## Y3V3Tl2C2 (P-4m2)
DFT-PBE results
remark: doubtful
net magnetic moment: 0.2 μB/atom

## orthorhombic intermetallic HfFe6Ga6 (#71), +1.5% biaxial strain parallel to (001)
DFT (LDA) results
net magnetic moment: 0.7 μB/atom

## AlFe2B2 MAB phase, -1.6% biaxial strain parallel to (001)
DFT-PBE results
net magnetic moment: 0.5 μB/atom
experimental value: AlFe2B2 (Cmmm): net moment 0.48 μB/atom (at 2 K, by magnetometry, on a single crystal)

## rhombohedral ordered TiAl0.5Ga0.5O3 (#146)
vdW-DF-cx results
net magnetic moment: 0.2 μB/atom